Simulation summary

With SCAN, we obtain for the barium titanium tin oxide Ba2TiSnO6 (space group P4/mmm) ((110)-plane biaxial strain: +2%) an effective mass of electrons of 0.39 m_0.
With B3LYP, we obtain for the barium hafnium titanium oxide Ba3HfTi2O9 (space group Pmm2) a theoretical lowest direct bandgap of 4.257 eV.
Calculations on CGaGeNb (space group R3m) with DFT-PBE yield a V/N of 17.4 A^3/atom.
With PBE+D3(BJ), we obtain for W3HfS8 (space group P-6m2) an E_f of -1.03 eV per atom.
Calculations on Ge3Si (space group R3m) ([0001]–[11-20] shear strain: +1.2%) with PET-OMat-S (machine-learned potential) yield an elastic strain energy of 0.406 meV/atom and a shearing stress of 0.493 GPa.
Measurements on CuSbSe2 (Pnma) find a formation enthalpy of -98.4 kJ/mol, or -0.255 eV per atom (at 298 K, by electromotive force measurements). Calculations on CuSbSe2 (space group P3m1) with DFT (LDA) yield an E_f of 0.01 eV per atom.
With DFT-PBE, we obtain for CGa2Mn6N (space group P4/mmm) (-0.75% [001] uniaxial strain) a unit cell dimension a of 3.796 Å, a c of 7.525 Å, a ρ of 7.581 g/cm³, an average nearest-neighbor distance ⟨d_NN⟩ of 2.040 Å, a shortest Mn–X distance (X in the first shell) of 1.866 Å and a d_max from Mn to its first coordination shell of 1.898 Å.
Calculations on Ti3SiO8 (space group C2/m) (on the lattice of Sn3SiO8) with DFT-PBEsol yield a harmonic mean of the directional hole effective masses of 2.154 m_0.